Calculated properties

According to r2SCAN+SOC, tetragonal YPt2NiB (No. 123) has a density of states within about 0.2 eV of the Fermi level of 0.556 states/eV per atom.
At the PBEsol level, orthorhombic NbNiSi (No. 74) shows a density of states within about 0.2 eV of the Fermi level of 0.666 states/eV per atom, a shear modulus (Hill average) of 137.3 GPa, a Young's modulus (Hill average) of 344.1 GPa, a Drude plasma energy (mean over directions) of 3.398 eV, a resistivity times mean free path, ρλ (mean over directions) of 14.44 10⁻¹⁶ Ω m² and a Poisson's ratio (Hill average) of 0.253.
According to r2SCAN+SOC, MgScIrNi (F-43m) (on the lattice of MgScIrRh) has a density of states within about 0.2 eV of the Fermi level of 0.339 states/eV per atom, a largest spin moment on one atom of 0.377 μB and a largest orbital moment on one atom, in size of 0.016 μB.
According to r2SCAN, Zn2Ge (Fm-3m) has a density of states within about 0.2 eV of the Fermi level of 0.177 states/eV per atom and a mean Fermi velocity of 10.44 10⁵ m/s.
According to BEEF-vdW, cubic ZrFe4Au (No. 216) (-1.5% biaxial strain in the (001) plane) has a density of states within about 0.2 eV of the Fermi level of 0.917 states/eV per atom, a spin polarisation near the Fermi level of -53.45 %, a largest spin moment on one atom of 2.259 μB, an energy relative to the unstrained cell of 4.957 meV/atom and a mean in-plane stress, positive in tension of -3.572 GPa.
According to PBEsol, trigonal VMn3Ge2C2 (No. 156) has a density of states within about 0.2 eV of the Fermi level of 0.614 states/eV per atom, a spin polarisation near the Fermi level of -18.34 %, a shear modulus (Hill average) of 98.61 GPa, a Young's modulus (Hill average) of 252.8 GPa, an elastic constant C11 of 296.2 GPa and an elastic constant C12 of 120.6 GPa.
At the r2SCAN level, tetragonal TiWCu (No. 107) shows a density of states within about 0.2 eV of the Fermi level of 0.875 states/eV per atom, a mean Fermi velocity of 3.146 10⁵ m/s, a Drude plasma energy (mean over directions) of 4.343 eV, a Drude plasma energy (in the basal plane) of 4.534 eV, a Drude plasma energy (along c) of 3.936 eV and a resistivity times mean free path, ρλ (mean over directions) of 10.14 10⁻¹⁶ Ω m².
According to PBEsol, trigonal CsKPF6 (No. 156) has a density of states within about 0.2 eV of the Fermi level of 0.422 states/eV per atom, a shear modulus (Hill average) of 6.37 GPa, a Young's modulus (Hill average) of 16.18 GPa, an elastic constant C11 of 32.27 GPa, an elastic constant C12 of 11.62 GPa and an elastic constant C13 of 7.44 GPa.
At the HISS level, trigonal Ta3ZrW2C3 (No. 156) shows a density of states within about 0.2 eV of the Fermi level of 0.359 states/eV per atom.
At the r2SCAN level, LaPdSi (P-6m2) shows a density of states within about 0.2 eV of the Fermi level of 0.673 states/eV per atom, a mean Fermi velocity of 4.209 10⁵ m/s, a Drude plasma energy (mean over directions) of 4.378 eV, a Drude plasma energy (in the basal plane) of 5.114 eV, a Drude plasma energy (along c) of 2.281 eV and a resistivity times mean free path, ρλ (mean over directions) of 14.42 10⁻¹⁶ Ω m².
According to r2SCAN, Ti2InC MAX phase (-0.75% uniaxial strain along [0001]) has a density of states within about 0.2 eV of the Fermi level of 0.291 states/eV per atom, an energy relative to the unstrained cell of 0.676 meV/atom and a uniaxial stress, positive in tension of -1.902 GPa.
According to WC, trigonal Nb2ZrTiN4 (No. 156) (on the lattice of Hf2ZrTiN4) has a density of states within about 0.2 eV of the Fermi level of 0.348 states/eV per atom.
At the r2SCAN+SOC level, In3Ga2N4As (R3m) (+1.5% uniaxial strain along [0001]) shows a density of states within about 0.2 eV of the Fermi level of 0.054 states/eV per atom, an energy relative to the unstrained cell of 2.166 meV/atom and a uniaxial stress, positive in tension of 3.027 GPa.
According to MS-PBEl, cubic Hf3NbC4 (No. 221) has a density of states within about 0.2 eV of the Fermi level of 0.189 states/eV per atom.
At the HSE06 level, trigonal GeTe2 (No. 164) shows a density of states within about 0.2 eV of the Fermi level of 0.525 states/eV per atom.
At the HSE06 level, cubic ScCo2Sn (No. 225) (-1.5% biaxial strain in the (001) plane) shows a density of states within about 0.2 eV of the Fermi level of 0.501 states/eV per atom, a spin polarisation near the Fermi level of -57.25 % and a largest spin moment on one atom of 1.789 μB. Experiment gives unstrained ScCo2Sn (Fm-3m) an ordered moment of 0.55 μB (for Co, magnetization at 5 K).
At the HSE06 level, orthorhombic Ti5Ru (No. 65) shows a density of states within about 0.2 eV of the Fermi level of 0.719 states/eV per atom.
According to vdW-DF3-opt1, trigonal Ta2Nb2CN (No. 156) has a density of states within about 0.2 eV of the Fermi level of 0.386 states/eV per atom.
At the r2SCAN level, cubic Ag7In (No. 225) shows a density of states within about 0.2 eV of the Fermi level of 0.191 states/eV per atom.
According to r2SCAN, monoclinic InPt2Si2 (No. 12) has a density of states within about 0.2 eV of the Fermi level of 0.232 states/eV per atom.
At the TASK level, orthorhombic MgPd5 (No. 65) (at 1.5 GPa) shows a density of states within about 0.2 eV of the Fermi level of 0.913 states/eV per atom.
According to r2SCAN, orthorhombic HfPdGeSi (No. 31) (on the lattice of TiPdGeSi) has a density of states within about 0.2 eV of the Fermi level of 0.342 states/eV per atom.
At the PBEsol level, tetragonal Ru2Ga3 (No. 139) (+1.5% uniaxial strain along [100]) shows a density of states within about 0.2 eV of the Fermi level of 0.418 states/eV per atom, an energy relative to the unstrained cell of 2.115 meV/atom and a uniaxial stress, positive in tension of 3.275 GPa.
According to AM05, Pt5Ni (P4/mmm) has a density of states within about 0.2 eV of the Fermi level of 1.741 states/eV per atom, a spin polarisation near the Fermi level of -7.38 % and a largest spin moment on one atom of 0.464 μB.
According to r2SCAN, monoclinic TaMo5 (No. 12) has a density of states within about 0.2 eV of the Fermi level of 0.469 states/eV per atom, a Drude plasma energy (mean over directions) of 7.368 eV and a resistivity times mean free path, ρλ (mean over directions) of 7.874 10⁻¹⁶ Ω m².
According to AM05, cubic TiNbVW (No. 216) has a density of states within about 0.2 eV of the Fermi level of 1.634 states/eV per atom and a mean Fermi velocity of 3.909 10⁵ m/s.
At the r2SCAN level, tetragonal Y3PdAg2 (No. 123) shows a density of states within about 0.2 eV of the Fermi level of 0.673 states/eV per atom.
At the WC level, CaHfPt2Al (I-4m2) shows a density of states within about 0.2 eV of the Fermi level of 0.677 states/eV per atom.
According to revTPSS, cubic Sr2AgGa (No. 225) has a density of states within about 0.2 eV of the Fermi level of 0.791 states/eV per atom and a mean Fermi velocity of 4.326 10⁵ m/s.
According to AM05, K3NaN4Cl2 (Cm) has a density of states within about 0.2 eV of the Fermi level of 0.546 states/eV per atom.
According to LDA, rhombohedral SrPtGe2 (No. 166) has a density of states within about 0.2 eV of the Fermi level of 0.311 states/eV per atom and a mean Fermi velocity of 7.054 10⁵ m/s.
At the r2SCAN level, hexagonal Ti2Se (No. 194) (on the lattice of Hf2Se) shows a density of states within about 0.2 eV of the Fermi level of 0.891 states/eV per atom.